At the r2SCAN level, Ga2STe2 [Imm2] shows a lattice constant a of 4.139 Å, a lattice constant b of 12.02 Å and a lattice constant c of 5.881 Å. At the PBEsol level, a Mo atom occupying a Ru lattice site in YMnRuC₂ [I-4m2, tetragonal] (1 in every 5 substituted) shows a lattice constant a of 3.617 Å, a lattice constant c of 9.603 Å, a mean distance from the doped site to its 4 nearest neighbours of 2.028 Å and a change in volume per atom of 1.030 %. At the r2SCAN level, W substituting for Ta in Na2LiTaS4 [P-42m] (1 in 4) shows a lattice constant a of 6.864 Å, a lattice constant c of 6.063 Å, a mean distance from the doped site to its 4 nearest neighbours of 2.246 Å and a change in volume per atom of -0.555 %. At the PBEsol level, CaMgAg₆ [Pmm2, orthorhombic] shows a lattice constant a of 4.806 Å, a lattice constant b of 5.947 Å and a lattice constant c of 5.112 Å. At the r2SCAN level, a Na atom occupying an Al lattice site in gamma′-Cu₃Al (25% Na substitution) shows a lattice constant a of 4.242 Å, a lattice constant b of 5.207 Å, a lattice constant c of 4.495 Å, a mean distance from the doped site to its 12 nearest neighbours of 2.667 Å and a change in volume per atom of 3.069 %. According to r2SCAN, SrPbTi2O6 [C2/m] has a lattice constant a of 17.26 Å, a lattice constant b of 3.778 Å and a lattice constant c of 12.27 Å. At the r2SCAN level, B3P2Sb [P3m1] shows a lattice constant a of 3.387 Å and a lattice constant c of 16.61 Å. According to r2SCAN+D3(BJ), Sb₂SSeTe [P1, triclinic] has a lattice constant a of 4.063 Å, a lattice constant b of 10.34 Å and a lattice constant c of 10.68 Å. According to r2SCAN, a Ta atom occupying a Sc lattice site (site 3 of 3) in MgSc₅Zn₄ [P4/mmm, tetragonal] (1 in every 20 substituted) has a lattice constant a of 3.331 Å, a lattice constant c of 17.29 Å, a mean distance from the doped site to its 13 nearest neighbours of 3.067 Å and a change in volume per atom of -1.498 %. At the r2SCAN level, NiTl₂PbO₆ [C2, monoclinic] shows a lattice constant a of 10.56 Å, a lattice constant b of 5.464 Å and a lattice constant c of 5.139 Å. According to r2SCAN, an Al atom occupying a Si lattice site (site 1 of 2) in Ge₃Si₂ [I-4m2, tetragonal] (1 in every 20 substituted) has a lattice constant a of 3.946 Å, a lattice constant c of 27.88 Å, a mean distance from the doped site to its 4 nearest neighbours of 2.450 Å and a change in volume per atom of 0.465 %. According to r2SCAN, a Be atom occupying a Mg lattice site in MgZnSi₂P₄ [I-4, tetragonal] (1 in every 5 substituted) has a lattice constant a of 5.462 Å, a lattice constant c of 10.45 Å, a mean distance from the doped site to its 4 nearest neighbours of 2.242 Å and a change in volume per atom of -2.186 %. At the HSE06 level, K₂CaBr₄ [C2/m, monoclinic] shows a lattice constant a of 14.56 Å, a lattice constant b of 4.301 Å, a lattice constant c of 9.049 Å, a density of 2.976 g/cm³, a mean distance to the nearest neighbour of 3.031 Å and a β of the conventional cell of 120.4 °. At the r2SCAN level, an Au atom occupying a Fe lattice site (next to 8 Fe) in Fe₃Si [Fm-3m, cubic] (1 in every 24 substituted) shows a lattice constant a of 5.670 Å, a mean distance from the doped site to its 8 nearest neighbours of 2.504 Å and a change in volume per atom of 2.620 %. At the PBEsol level, Na3NpO4 [Fmmm] shows a lattice constant a of 6.607 Å, a lattice constant b of 9.626 Å and a lattice constant c of 13.20 Å. As measured, it has a = 6.673 Å (295 K, powder XRD, on the paper's own axes). At the r2SCAN level, La₂Cu₂O₅ [Pbam, orthorhombic] shows a lattice constant a of 5.438 Å, a lattice constant b of 10.50 Å, a lattice constant c of 3.894 Å, a density of 7.242 g/cm³, a mean distance to the nearest neighbour of 2.034 Å and a shortest distance between two atoms of 1.897 Å. In the lab, La2Cu2O5 (Pbam) shows a = 5.546, b = 10.472, c = 3.88 Å (296 K, diffraction, on the paper's own axes). According to HSE06, BeHgS2 [Pmn21] has a lattice constant a of 3.714 Å, a lattice constant b of 7.698 Å, a lattice constant c of 5.367 Å, a density of 5.924 g/cm³, a mean distance to the nearest neighbour of 2.196 Å and a shortest distance between two atoms of 2.076 Å. At the r2SCAN level, ZnAg [Fd-3m, cubic] shows a lattice constant a of 7.960 Å, a density of 9.126 g/cm³, a mean distance to the nearest neighbour of 2.814 Å and a mean distance from Ag to its 12 nearest neighbours of 2.814 Å. According to r2SCAN, Ti substituting for In (site 1 of 3) in Sc5In3N8 [R3m] (1 in 9) has a lattice constant a of 3.220 Å, a lattice constant c of 62.68 Å, a mean distance from the doped site to its 6 nearest neighbours of 2.179 Å and a change in volume per atom of -0.967 %. According to r2SCAN, SC16 GaAs [Pa-3, cubic] has a lattice constant a of 6.963 Å. At the r2SCAN level, an As atom occupying a Si lattice site (site 5 of 7) in SnSi₇ [P2/m, monoclinic] (1 in every 28 substituted) shows a lattice constant a of 6.852 Å, a lattice constant b of 3.957 Å, a lattice constant c of 13.06 Å, a mean distance from the doped site to its 4 nearest neighbours of 2.518 Å and a change in volume per atom of 0.239 %. At the r2SCAN level, a Hf atom occupying a Ta lattice site in Ta₂Mo₉ [P-1, triclinic] (1 in every 6 substituted) shows a lattice constant a of 3.178 Å, a lattice constant b of 7.109 Å, a lattice constant c of 8.264 Å, a mean distance from the doped site to its 8 nearest neighbours of 2.809 Å and a change in volume per atom of 0.474 %. At the r2SCAN+rVV10 level, Cl substituting for Se in alpha-SnSe [Pnma] (25% Cl) shows a lattice constant a of 11.74 Å, a lattice constant b of 3.944 Å, a lattice constant c of 4.651 Å, a mean distance from the doped site to its 3 nearest neighbours of 3.046 Å and a change in volume per atom of -1.450 %. According to r2SCAN, Ir substituting for Pb in pyrite-type PbO2 [Pa-3] (1 in 8) has a lattice constant a of 5.334 Å, a mean distance from the doped site to its 6 nearest neighbours of 1.984 Å and a change in volume per atom of -1.873 %.